## Hf5ZrN3 (C2/m)
r2SCAN results
volume per atom: 15.5 A^3/atom

## brannerite-type cobalt metavanadate
r2SCAN+U results
maximum on-site magnetic moment: 2.57 Bohr magnetons
magnetization: 0.00 T
ferromagnetic stabilization energy relative to the lowest competing magnetic order: -1 meV per magnetic atom
experiment: ordered moment 4.77 μB (for Co, 4 K, neutron powder diffraction), saturation moment per atom 0.5 μB (powder, in a saturating field, 2 K, SQUID-VSM)

## BaSn3O4(21-31) surface (R3m)
r2SCAN results
surface energy: 0.25 J m⁻²

## Ni20Zn3B6 (Fm-3m)
r2SCAN results
bulk elastic modulus: 233 GPa

## AgSn2As3 (Cc)
r2SCAN+rVV10 results
remark: only rough, in a semimetal
ratio of the second-largest to the largest principal plasma energy: 0.62

## DyNiIn (P-62m), element: Ni
r2SCAN, harmonic results
one-dimensional root-mean-square displacement of nickel at 298 K from r2SCAN: 0.098 angstrom

## chalcopyrite cadmium tin phosphide (I-42d)
AMSET without the carriers' screening of phonons (r2SCAN's bands fitted to HSE06's, with spin-orbit coupling) results
μ_h (AMSET, 600 K): 62 cm2/V·s
maximum p-type power factor at 600 K from AMSET: 40.8 μW/(cm K²)
AMSET-predicted Seebeck coefficient α at n_h = 10¹⁹ cm⁻³ and T = 600 K: 399 uV/K
maximum p-type thermoelectric figure of merit at 600 K (assumed κ_L): 0.99
hole drift mobility along the second-best axis at T = 600 K from AMSET: 59 cm2/V·s
1/τ_POP (holes, pure crystal, 600 K): 50.3 per ps

## magnesium germanium arsenide (I-42d)
derived from first-order quasi-harmonic phonons in HSE06 (with r2SCAN's k-mesh correction) results
HSE06 thermoelastic relaxation strength Δ at room temperature: 2.75 parts per thousand

## TaAu4 (I4/m)
r2SCAN results
ratio of the second-largest to the largest principal plasma energy: 0.98
solar absorptance α_s (flat surface): 45 %
light transmittance τ_v of a layer of thickness 200 nm under daylight illumination: 0.00 %
localised surface plasmon Q factor (−ε_1/ε_2) for 555 nm light: 0.00
power reflection coefficient at 555 nm: 47 %
difference in %R between polarizations (λ = 555 nm): 8 points

## AgGeSiP3 (Cc)
HSE06 results
calculated band gap: 0.57 eV

## popovite (Cu5O2(AsO4)2)
r2SCAN+U results
lowest optic-mode frequency ω_opt,min: 77 1/cm

## ScTi4N5 (Immm)
r2SCAN results
G-modulus: 195 GPa
tensile modulus: 473 GPa